RbAlS2 (C2/c) / r2SCAN0 / calculated band gap E_g 5.4 eV
La3Ni2S6 (I4/mmm), +2.4% biaxial strain in the (001) plane, other dimensions held / DFT-LDA / density of states within about 0.4 eV of the Fermi energy 0.650 states/eV per atom
SeS (P1), +3% biaxial strain in the (001) plane, other dimensions held / HSE06+D3 / average distance from each atom to its closest neighbor 2.144 Å / d_min(S–first shell) 2.032 Å / longest S–X distance (X = first-shell neighbor) 2.207 Å
Zr₄Co (Ibam) / EAM (force field) / isotropic shear modulus μ (Hill approximation) 28.20 GPa / Hill-averaged Young's modulus 77.99 GPa / Voigt-Reuss-Hill Poisson ratio ν_VRH 0.383 / polycrystalline longitudinal sound velocity 4.632 km s⁻¹ / transverse sound velocity v_t of the polycrystalline aggregate 2.019 km s⁻¹ / Debye temperature (elastic) 248.7 K
Y2PdSi (P21/m) / MACE-MPA-0 (machine-learned potential) / bulk modulus B 76 GPa
FeCo₄Pd₂Pt₃ (Pmm2), at 15 GPa / vdW-DF2 / density of states within about 0.2 eV of the Fermi energy 1.036 states/eV per atom / spin polarisation near the Fermi level -54.92 % / largest single-site spin moment (m_max) 2.722 μB
NiAs-type BeTe (P63/mmc), at 5 GPa / WC / density of states within about 0.2 eV of the Fermi energy 0.164 states/eV per atom / mean Fermi velocity ⟨v_F⟩ 5.916 10⁵ m/s
HfSi5N8 (I-4), +1% biaxial strain in the (001) plane / G0W0+BSE / lowest direct exciton binding energy 0.450 eV / n_BSE(589 nm) 2.292
Sb2InSn (P4/mmm) / GGA-PBEsol / enthalpy of formation 0.0 eV atom⁻¹
FePtSe (P3̄m1) / rev-vdW-DF2 / volume per atom 17 Å^3/atom
Ti₂Nb₂CoAl₇ (Imm2) / r²SCAN / a 3.917 Å / lattice parameter b 3.928 Å / lattice parameter c 23.99 Å / theoretical density 4.763 g/cm³ / average distance from each atom to its closest neighbor 2.715 Å
Ni4AgSe8 (F-43m) / AM05 / density of states within about 0.4 eV of the Fermi energy 0.595 states/eV per atom
Mg₄LaGe₃ (P4/mmm) / GGA-PBEsol / lowest optical phonon frequency at Γ (imaginary shown as negative) 68.29 1/cm
LaCu2O4 (I41/a) / GGA-PBEsol / elastic stiffness c13 124.8 GPa / elastic stiffness c33 351.4 GPa / elastic stiffness c44 47.16 GPa / largest single-site spin moment (m_max) 0.233 μB / Voigt-Reuss-Hill Poisson ratio ν_VRH 0.369 / polycrystalline longitudinal sound velocity 5.707 km s⁻¹
hexagonal SrNiO3 (P63/mmc) / r2SCAN+rVV10 / orientationally averaged effective hole mass (harmonic average) 3.578 m_0
NbSnTe₄ (C2/m) / PET-MAD-S 1.6 (machine-learned potential) (remark: doubtful: it includes the strain energy of another functional's geometry) / enthalpy of formation -0.3 eV atom⁻¹
KCu₃V₄O₁₂ (R3̄) / r²SCAN / calculated k-mesh bandgap (can be wider than the actual bandgap, values under 0.1 eV given as 0) 0.00 eV
ZrMoWO₈ (Cm), +1.5% uniaxial strain along [010] / GGA-PBEsol (remark: doubtful) / orientationally averaged effective hole mass (harmonic average) 1.938 m_0
PtCoAl (P-62m) / EAM (force field) / lowest optical phonon frequency at Γ (imaginary shown as negative) 27.53 1/cm
Ca₂WSeO₈ (P2/c), +0.75% uniaxial strain along [100] / HSE / calculated lowest direct bandgap 5.845 eV / E_strain 0.148 meV per atom / axial stress under uniaxial loading (tensile positive) 0.733 GPa
SrAuSi2 (Cmcm) / GGA-PBEsol / enthalpy of formation -0.5 eV atom⁻¹
Sn₂PSe₂ (R3̄m) / HLE17 / calculated band gap E_g 0.0 eV
Na₃AuTe₂ (I4₁32), +2.4% uniaxial strain along [111] / GLLB-SC / calculated lowest direct bandgap 3.827 eV
ZnSiO₃ (Ibam), +1% uniaxial strain along [001] / MS1 / volume per atom 14 Å^3/atom [experiment: unstrained ZnSiO3 (C2/c): volume 11.05 Å³/atom (diffraction)]